Calculated properties

Q: What does PBEsol give for ZrTiSi2 (Pmmm) (at 2 GPa)?
A: The a-axis length is 3.750 Å, the unit-cell parameter b is 3.850 Å, the lattice constant c is 4.317 Å, the volumetric mass density is 5.202 g/cm3, the ⟨dNN⟩ is 2.687 Å and the smallest first-neighbour distance of zirconium is 2.687 Å.

Q: What does PBEsol give for hexagonal Ge₃Si₃N₈ (P6̄, #174)?
A: The a-axis length is 7.837 Å, the lattice constant c is 2.996 Å, the volumetric mass density is 4.317 g/cm3, the ⟨dNN⟩ is 1.766 Å, the smallest first-neighbour distance of silicon is 1.737 Å and the largest Si–ligand distance in the first coordination shell is 1.757 Å.

Q: What does PBE give for orthorhombic GeSi₃ (Fmm2, #42) (+1% biaxial strain in the (100) plane)?
A: The a-axis length is 3.897 Å, the unit-cell parameter b is 9.628 Å, the lattice constant c is 9.744 Å, the volumetric mass density is 2.850 g/cm3, the ⟨dNN⟩ is 2.393 Å and the smallest first-neighbour distance of germanium is 2.418 Å.

Task: estimate the PBE result for CdIn2Se2Te2 (C2) (+3% uniaxial strain along [100]).
Answer: a-axis length 8.913 Å, unit-cell parameter b 11.90 Å, lattice constant c 6.289 Å, volumetric mass density 5.258 g/cm3, ⟨dNN⟩ 2.715 Å and smallest first-neighbour distance of tellurium 2.826 Å

Task: estimate the PBE+D3(BJ) result for monoclinic Hf₄S₅Te₃ (Pm, #6).
Answer: a-axis length 6.391 Å, unit-cell parameter b 3.703 Å, lattice constant c 12.50 Å, volumetric mass density 7.061 g/cm3, ⟨dNN⟩ 2.611 Å and conventional unit cell angle β 92.42 °

Task: estimate the PBE result for orthorhombic W₂ReO₉ (Cmmm, #65) (+1.5% uniaxial strain along [100]).
Answer: a-axis length 5.487 Å, unit-cell parameter b 16.05 Å, lattice constant c 3.818 Å, volumetric mass density 6.891 g/cm3, ⟨dNN⟩ 1.904 Å and largest Re–ligand distance in the first coordination shell 1.909 Å

Task: estimate the PBEsol result for rhombohedral Zr₃CN (R3c, #161) (+2% biaxial strain in the (0001) plane).
Answer: a-axis length 5.769 Å, lattice constant c 15.60 Å, volumetric mass density 6.641 g/cm3, ⟨dNN⟩ 2.282 Å, smallest first-neighbour distance of zirconium 2.275 Å and largest Zr–ligand distance in the first coordination shell 2.334 Å

Q: What does PBE+U give for double perovskite BaPrMn₂O₆?
A: The a-axis length is 3.943 Å and the lattice constant c is 7.885 Å.
As measured, it has a = 3.904, c = 7.754 Å (295 K, powder X-ray diffraction).

Task: estimate the r2SCAN result for a two-dimensional crystal of Hf₂TiSe₆ (-1% uniaxial strain along a shortest lattice vector).
Answer: a-axis length 3.671 Å, unit-cell parameter b 19.28 Å, ⟨dNN⟩ 2.611 Å, vertical distance between the top and bottom atoms 3.158 Å, smallest first-neighbour distance of hafnium 2.645 Å and largest Hf–ligand distance in the first coordination shell 2.685 Å

Q: What does PBE give for Ga2NP (P3m1)?
A: The a-axis length is 3.555 Å, the lattice constant c is 5.900 Å, the volumetric mass density is 4.744 g/cm3, the ⟨dNN⟩ is 2.090 Å, the smallest first-neighbour distance of nitrogen is 1.978 Å and the largest N–ligand distance in the first coordination shell is 2.126 Å.

Q: What does PBEsol give for monoclinic Co₃Pd (C2/m, #12) (no spin)?
A: The a-axis length is 8.238 Å, the unit-cell parameter b is 2.526 Å, the lattice constant c is 4.352 Å, the volumetric mass density is 10.56 g/cm3 and the ⟨dNN⟩ is 2.424 Å.

Task: estimate the PBE result for Si3Sn (P-4m2) (+0.8% biaxial strain in the (001) plane).
Answer: a-axis length 4.095 Å, lattice constant c 5.754 Å, volumetric mass density 3.493 g/cm3, ⟨dNN⟩ 2.464 Å, smallest first-neighbour distance of tin 2.587 Å and largest Sn–ligand distance in the first coordination shell 2.587 Å

Q: What does r²SCAN+D3(BJ) give for moschelite (HgI) (I4/mmm)?
A: The a-axis length is 4.939 Å, the lattice constant c is 11.77 Å, the volumetric mass density is 7.576 g/cm3, the ⟨dNN⟩ is 2.697 Å, the smallest first-neighbour distance of mercury is 2.626 Å and the largest Hg–ligand distance in the first coordination shell is 2.767 Å.
When it is measured, a = 4.93, c = 11.63 Å (HgCl type) and the density is 7.7 g/cm³ (tetragonal).

Q: What does PBEsol give for ZrO2 (Pca21)?
A: The a-axis length is 5.258 Å, the unit-cell parameter b is 5.054 Å, the lattice constant c is 5.073 Å, the volumetric mass density is 6.070 g/cm3, the ⟨dNN⟩ is 2.068 Å and the smallest first-neighbour distance of zirconium is 2.037 Å.
In the lab, ZrO2 (Pca21) shows a = 5.26, b = 5.068, c = 5.077 Å (diffraction, on the paper's own axes). In the lab, ZrO2 (baddeleyite, P21/c) shows a density of 5.85 g/cm³.

Task: estimate the PBEsol result for orthorhombic Pt₃Pd₃GeSi₂ (Amm2, #38) (+2.4% biaxial strain in the (001) plane).
Answer: a-axis length 3.571 Å, unit-cell parameter b 11.58 Å, lattice constant c 6.362 Å, volumetric mass density 13.04 g/cm3, ⟨dNN⟩ 2.447 Å and smallest first-neighbour distance of palladium 2.364 Å

Q: What does PBEsol give for CsLiTa2O6 (Fm-3m) (at 2.5 GPa)?
A: The a-axis length is 8.003 Å, the volumetric mass density is 7.745 g/cm3, the ⟨dNN⟩ is 2.167 Å and the ⟨dNN⟩ (Cs site, 12-fold coordination) is 2.830 Å.